DFT results

α-alane (AlH₃), +2% isotropic strain within the (101̄0) plane by GW (G0W0 from PBE) → theoretical smallest direct gap 4.382 eV [observed: unstrained AlH3 (R-3c): optical gap 3.72 eV (powder, UV-vis diffuse reflectance absorption edge)]
rutile SnO₂ (space group P4₂/mnm, #136), (001) plane strained biaxially by -4.5%, remaining dimensions unchanged by GGA-PBEsol → theoretical smallest direct gap 1.852 eV [observed: unstrained SnO2 (rutile, P42/mnm): band gap 3.8 eV (powder, UV-vis-NIR diffuse reflectance)]
tetragonal PtS, -3% isotropic strain within the (001) plane by HSE06@PBE → theoretical smallest direct gap 1.433 eV [observed: unstrained PtS (P42/mmc): optical gap 1.4 eV (at an unstated temperature, by diffuse reflectance)]
zinc blende AlP (space group F4̄3m, #216) by B3LYP → theoretical smallest direct gap 4.803 eV [observed: smallest direct gap 3.62 eV (zincblende, 298 K)]
trigonal CaBGeH (space group P3m1, #156) by HSE → theoretical smallest direct gap 2.364 eV
trigonal MgBe₂N₂ (space group P3̄m1, #164), uniaxially strained by +1% along [0001] by PBE0 → theoretical smallest direct gap 6.980 eV
GaAlN2 (space group R-3m), -0.8% uniaxial strain along [0001] by HSE06@PBE → theoretical smallest direct gap 4.203 eV
cubic Sr2Si (space group Fm-3m) by DFT-LDA → theoretical smallest direct gap 0.197 eV
c-BP, pressurized to 8 GPa by GFN1-xTB (tight binding) → theoretical smallest direct gap 3.221 eV [observed: BP (F-43m): smallest direct gap 4.25 eV (film, photo- and electroreflectance)]
rock-salt KCl (space group Fm-3m), at 4 GPa by GW (G0W0 from PBE) → theoretical smallest direct gap 8.542 eV [observed: KCl (rock-salt, Fm-3m) at ambient pressure: band gap 8.5 eV (approximate)]
rock salt MgS (space group Fm3̄m, #225) by GW (G0W0 from PBE) → theoretical smallest direct gap 5.261 eV
cubic SrCl₂, uniaxially strained by -4.5% along [111] by HSE06@PBE → theoretical smallest direct gap 6.853 eV [observed: unstrained SrCl2 (Fm-3m): band gap 7.5 eV]
rock-salt CaSe (space group Fm-3m) by HSE → theoretical smallest direct gap 4.004 eV [observed: smallest direct gap 4.9 eV]
dolomite (CaMgC₂O₆), pressurized to 3 GPa by HSE06@PBE → theoretical smallest direct gap 7.754 eV
chalcopyrite CuInS2 (space group I-42d) by GGA-PBEsol (remark: doubtful: the gap is so narrow that the bands may be crossed or inverted) → theoretical smallest direct gap 0.021 eV [observed: band gap 1.5 eV (chalcopyrite)]
hexagonal CdS by HSEsol → theoretical smallest direct gap 2.137 eV [observed: band gap 2.42 eV (wurtzite, at Γ)]